| compound | symmetry | case | theory | remark | result | experiment |
|---|---|---|---|---|---|---|
| amorphous HfO2 with 6.7 OH/nm² | - | reaction [I]* + Hf(NMe2)4 → NMe2* + [I]Hf(NMe2)3 (Hf(NMe2)4 = tetrakis(dimethylamido)hafnium) at a full inhibitor layer of iodoethane (bound by EtI → C2H5* + I*; 1.7 per nm²), 1.19 nm² supercell | HSE06-D3(BJ)//r2SCAN+rVV10 | not checked against measurements; one patch of a glass that a learned potential made; other bonds change too | ΔE, separated reactants → separated products -0.68 eV | - |
| interstitial H near the interface of amorphous SiO2 on amorphous InGaZnO4 | - | 5.7 Å into the amorphous SiO2 from interface 1, bonded to 1 O at charge +1, bonded to 1 Si at charge -1 | hybrid DFT (HSE06) | one site in one model; a metastable level; includes a wider rearrangement of the stack; its depth differs with its charge; this method missed its lab check | ε(0/-1) − E_VBM, a-InGaZnO4 2.26 eV; CTL (0/-1) depth below the a-InGaZnO4 CBM 0.36 eV; ε(0/-1) − E_VBM, a-SiO2 3.02 eV; CTL (0/-1) depth below the a-SiO2 CBM 4.45 eV | - |
| ordered Hf0.5Zr0.5O2 | P-1 | Ge_Hf, ordered phase of the alloy | DD-RSH-CAM | - | minimum stable charge q_min -2 e | - |
| Au on Se's site in free-standing monolayer InSe | - | - | r2SCAN+rVV10 | - | ground-state charge for electron chemical potential at midgap 1 e | - |
| pyrrole adsorbed on bare α-Al2O3(0001) | - | coverage 0.73 per nm², intact | rev-vdW-DF2//r2SCAN+rVV10 | - | adsorption energy (negative if bound) -1.22 eV | - |
| gaseous Mo(NMe2)3⁻ | - | triplet, anion of: tris(dimethylamido)molybdenum | ωB97X-D3(BJ) | - | zero-point energy EZP 6.586 eV | - |
| gas-phase dissociation MoOCl(OtBu) → MoO(OtBu) + Cl | - | - | B2GP-PLYP-D3(BJ)//ωB97X-D3(BJ) | not checked against measurements | ΔE_diss(0 K) 4.38 eV | - |
| gaseous triazole | - | name: 1,2,4-triazole | CCSD(T)//ωB97X-D3(BJ) | - | vertical ionization energy 10.42 eV; adiabatic ionization energy 9.94 eV | - |
| gas-phase dissociation GeCl2(NMe2)2⁺ → GeCl(NMe2)2⁺ + Cl | - | - | ωB97M-V//ωB97X-D3(BJ) | not checked against measurements | reaction energy for dissociation at 0 K 2.49 eV | - |
| InGaZnO4 with an amorphous structure | - | O atom (bonded to 1 In, 1 Ga and 1 Zn; 3.73 Å from the defect) at an O vacancy (charge +2; the missing O was bonded to 1 Ga and 2 Zn; nearest metals Zn at 2.0 Å, Zn at 2.0 Å, Ga at 2.6 Å, Ga at 2.9 Å and In at 3.7 Å) | LAK on r2SCAN geometries | such values missed their lab check; a learned potential made the glass; includes a lasting rearrangement of the glass | electric quadrupole coupling constant C_Q of the O-17 nucleus 4.75 MHz | - |
| amorphous SiO2 with 4.1 OH groups/nm² | - | surface Si atom (bonded to H and 3 O; 3.5 Å below the adsorbate-free surface's top heavy atom) beside reacted BH3 (split into BH2 (on O) and H (on Si)), coverage = 0.69/nm2 | HSE06 ΔSCF on r2SCAN+rVV10 geometries | its lab check passed, but had no case like this; one small patch, and a learned potential made the glass; the surface is metastable, as it has a lower form; other products may be lower | Si 2p3/2 core-electron binding energy (CEBE) from the adsorbate-free substrate's vacuum level on a scale anchored to one measured line 108.43 eV; Si 2p3/2 BE shift from the substrate signal -0.48 eV | - |
| gas-phase dissociative ionization e⁻ + AlH(OiPr) → Al(OiPr)⁺ + H + 2 e⁻ | - | - | B2GP-PLYP-D3(BJ)//ωB97X-D3(BJ) | not checked against measurements | Eth (thermochemical, 0 K) 9.86 eV | - |
| polar orthorhombic (Pca21) ZrO2 with Co on 6.25% of the cation sites and compensating vacancies on 3.12% of the O sites | - | stress-free, one quasi-random Zr30Co2O62 cell, uniform polarization reversal with oxygen crossing the cation planes, through Pbcm | DFT (PBEsol) | the same calculation in r2SCAN+rVV10 missed its lab check; real films switch at far lower fields | forward-switching intrinsic Ec, from the steepest gradient of the energy–polarization path 13.3 MV/cm; intrinsic coercive field from the maximum slope of the switching path, backward 13.3 MV/cm | - |
| Mo(PF2)2(PF3) adsorbed on Mo(110) | - | - | rev-vdW-DF2 | this method missed its lab check; a ligand is bound by another atom than usual; some starts fell apart, so it may be short-lived | formation energy taking Mo(s), HF(g), PH3(g) and H2(g) as the reference states -7.47 eV | - |
| Sn segregant at the Al-terminated Rh(111)/α-Al2O3(0001) coincidence interface | - | A = 0.75 nm² per solute, coincidence lattice of 3:1 surface meshes, azimuthal rotation 30°, Al2O3 strained by -2.2% and -2.2% | RPBE | the same calculation in r2SCAN missed its lab check; an idealized interface, with no sites tried inside the Al2O3; the cell's two interfaces act on each other across the thin layer; a lower structure may exist; a lower, rearranged form isn't counted | Rice-Wang strengthening energy per solute atom (positive = strengthening, negative = embrittling), solute remaining on the Rh surface -1.00 eV | - |
| dissociative ionization of gas-phase FeI3 by electron impact to give FeI2⁺ + I + 2e⁻ | - | - | ωB97M-V//ωB97X-D3(BJ) | not checked against measurements; includes a large, rough spin-orbit shift; a ground state's spin is unsure | Eth (thermochemical, 0 K) 10.43 eV | - |
| Si28B6P4O75 model of BPSG with three B and two P for every 14 Si | - | reaction Si-O + H2O → Si-OH + H-O of one molecule with one Si-O bond, for one representative 1.64 Å Si–O bond, attacked Si coordinated by 4 O, leaving O by 2 Si, Si–O–Si angle 128° | PBE0-D3(BJ) on r2SCAN+rVV10 geometries | the same calculation in r2SCAN+rVV10 missed its lab check on reaction energies; the glass is a bond-switching model | product-state energy with the free molecule plus empty glass as the zero of energy (negative = more stable) 0.13 eV | - |
| TiSi2 | Fddd | Zr_Ti, a < b < c | LAK + defect scattering theory | not checked against measurements | isotropic average of the dilute-limit defect resistivity per at.% 0.515 μΩ cm per at.% | - |
| amorphous In_5Ge_1O_x | - | - | DD-RSH-CAM (Thomas-Fermi range) | a learned potential made the glass; not checked against measurements; this method's gaps are too wide, to judge by measurements on In-Ga-Zn oxides; larger cells give narrower gaps | calculated gap measured between the tail states 3.71 eV | - |
| R-type WSe2 homobilayer switching from AbA BcB to AbA CaC stacking by interlayer sliding | - | stacking listed bottom to top, anions in uppercase | r2SCAN+rVV10 | not checked against measurements | energy per unit length of a shear soliton (FK model) 0.904 eV/nm; EDW (tensile wall, FK model) 1.426 eV/nm; tensile DW width (FK model) 7.03 nm | - |
| Al | Fm-3m | pair of substitutional Ti and P atoms on the Al sublattice, 108-site supercell, pair separation 4.18 Å, lattice-site separation 3.99 Å, 4 common host neighbors | DFT (r2SCAN) | - | change in relaxation volume upon pair formation -0.2 Å³; maximum displacement d_max of the host atoms 0.03 Å; Bader charge on Ti 0.92 e; shortest titanium-aluminum distance 2.79 Å; Ti off-site displacement 0.01 Å; Bader charge on P -1.92 e | - |
| N on O's site near the interface of amorphous Al2O3 on amorphous InGaZnO4 | - | 6.5 Å into the amorphous InGaZnO4 from interface 1 | TASK | one site in one model; a metastable level in HSE06; the glass itself may hold the carrier; the same calculation in HSE06 missed its lab check | ε(0/-1) − E_VBM, a-InGaZnO4 0.55 eV | - |
| RuAl (CsCl structure) Σ3 (112)[1-10] STGB containing Co substituted for Al | - | solute concentration per unit boundary area: 2.29 nm⁻² | PBEsol + Landauer transport | the same calculation in r2SCAN missed its lab check on pure metals' clean boundaries; what a magnetic solute adds depends strongly on the functional; the functionals differ on the solute's moment; may not be converged | AR_↑ 1.95 fΩ m²; specific resistance of the spin-down channel 2.29 fΩ m² | - |
| gas-phase reaction AlH2(OEt) → AlH3 + MeCHO | - | - | CCSD(T)//PBE0-D3(BJ) | not checked against measurements | ΔrH(298 K) 201.3 kJ/mol | - |
| Mo at the Rh(111)/α-quartz SiO2(0001) coincidence interface with O-terminated SiO2 | - | solute on the most compressed Rh site, one per 0.81 nm², 13:4 cell match, 13.9° rotation, SiO2 strain -1.5% and -1.5% | DFT (r2SCAN) | not checked against measurements; an idealized interface, with no sites tried inside the SiO2 | impurity segregation energy with respect to the substitutional position in bulk Rh (negative = attractive) -1.08 eV | - |
| gas-phase reaction Pt(acac)2 → Pt(acac)(CH3) + CH3C(O)CHCO | - | acac: acetylacetonate | transition-state theory on ωB97M-V//PBE0-D3(BJ) with Lindemann falloff | this method missed its lab check on main-group rates; the saddle lies below the separated products; a bond opens before this saddle, over an unknown barrier | log10(k_max / s⁻¹) at 300 °C in 100 Pa N2, with k_max an upper bound on the rate constant -5.2 | - |
| MgO | Fm-3m | interstitial O, charge -1, spin 1/2, about D3d symmetry, nucleus: Mg with 6 O at 1.85 to 2.25 Å, 1.85 Å from the atom with the most spin, mean of 6 alike | hybrid DFT (HSE06) | this charge is never the stable one; the isotropic part lacks core polarization | ²⁵Mg HFC principal component Aii (smallest in magnitude) 2.59 MHz; intermediate-magnitude principal value of the ²⁵Mg hyperfine tensor 3.15 MHz; largest-magnitude principal value of the ²⁵Mg hyperfine tensor 3.42 MHz | - |
| reaction SnF3Cl⁺(g) → SnF3(g) + Cl⁺(g) | - | - | ωB97M-V//ωB97X-D3(BJ) | not checked against measurements | reaction energy for dissociation at 0 K 4.08 eV | - |
| reaction H2O2 + Ti(OH)3(OHf(OH)3) → Hf(OH)3(OOH) + Ti(OH)4 in aqueous solution | - | pure water as a continuum only, non-dissociated solutes at 1 mol/L | PBE0-D3(BJ)/SMD//B3LYP-D4 | checked against only a few measurements | Gibbs free energy of reaction at 25 °C 17.2 kJ/mol | - |
| (Sc, Ta) co-doped rutile TiO2 with 1 Sc and 1 Ta on Ti sites in 16 formula units | - | lowest arrangement found, stress-free, space group Fmm2, the ideal rutile cell's axes a ≤ b, single domain at 0 K and fixed strain | DFT-LDA | the same calculation in r2SCAN+rVV10 missed its lab check; functionals disagree over twofold along one direction; functionals disagree on how polar it is; undoped rutile TiO2 comes out much too soft | orientationally averaged static dielectric constant 550; static dielectric constant ε0 in the a direction 355; static dielectric tensor component εbb 355; static dielectric tensor component εcc 940 | - |
| interstitial H near the interface of Al2O3 on As-terminated In0.5Ga0.5As(001) | - | 9.2 Å into the In0.5Ga0.5As from interface 1, the upper As-terminated (001) face of In0.5Ga0.5As against Al2O3, bonded to 1 As + 1 In at charge +1, bonded to 1 Ga at charge -1 | HISS | one site in one model; one charge is only metastable; its depth differs with its charge; the same calculation in HSE06 missed its lab check | +1/-1 CTL relative to the In0.5Ga0.5As VBM 0.95 eV | - |
| LaAuSb | P6_3/mmc | - | DFT (r2SCAN) | without dispersion, so weakly bound layers or chains may lie too far apart | unit cell dimension a 4.680 Å; unit cell dimension c 17.168 Å | a = 4.638, c = 16.831 Å (YPtAs-type hexagonal, 298 K, synchrotron powder XRD) |